Computed values

[HSE06] Y2GeO5 (yttrium oxyorthogermanate) (C2/c, no. 15): electronic part of the relative permittivity (εel) = 3.14, frequency of the lowest Γ-point optical mode = 81 1/cm, highest Γ-point phonon frequency including LO–TO splitting = 854 1/cm
[a hydrogen-like model (on r²SCAN+rVV10's band mass)] Al2GeTe (I-42d, no. 122), Be at the Al position (remark: a hydrogen-like estimate): depth ΔE of the deepest defect level from the closer of Ec and Ev = 0.04 eV, acceptor level above the VBM = 0.04 eV
[r²SCAN] BaNiZn2 (Cmcm, no. 63), (010) slab, spin polarization neglected: surface energy γ = 0.60 J/m²
[r²SCAN+rVV10] CoSi2Zr2 (C2/m, no. 12): bulk modulus K = 163 GPa
[an estimate of Ce³⁺'s light (r²SCAN+U ΔSCF and a learned potential's force constants)] Ba2Br6Cd (P2_1/c, no. 14): estimated Ce³⁺ Stokes shift = 0.17 eV, predicted full width at half maximum of each of the two Ce³⁺ emission sub-bands at 300 K = 158 meV
[r²SCAN+U] CaO7V3 (Pnma, no. 62): shear modulus G = 39 GPa, tensile modulus = 96 GPa
[a search for surface states (r²SCAN)] AlBCu2Te4 (I-4, no. 82) (remark: may differ on a face or cut of like energy): surface band gap (semilocal DFT) = 0.99 eV
[r²SCAN] Ni31Sc (I4/mmm, no. 139): enthalpy of formation = -0.02 eV atom⁻¹
[HSE06] Ag16F56Ga8GeMg7 (C2/m, no. 12): calculated Eg^SOC = 3.04 eV
[DD-r²SCANH with spin-orbit coupling] Ag2GeMgO4 (Pc, no. 7): calculated band-gap energy = 3.10 eV
[r²SCAN] AsS3Sc6 (P2_1/m, no. 11): elongation of the equilibrium crystal shape = 1, flatness of the minimum-surface-energy crystal shape = 1.011, relative area of the most exposed facet family in the Wulff construction = 20 %, weighted surface energy γ̄ (Wulff shape) = 1.01 J/m², 5 nm particle formation energy = -1.408 eV atom⁻¹, equilibrium crystal shape (ECS) sphericity Ψ = 0.92
[HSE06 with spin-orbit coupling where it matters, at 300 K] CaZn2N2 (P-3m1): hole density-of-states effective mass (HSE06) = 1.30 m_e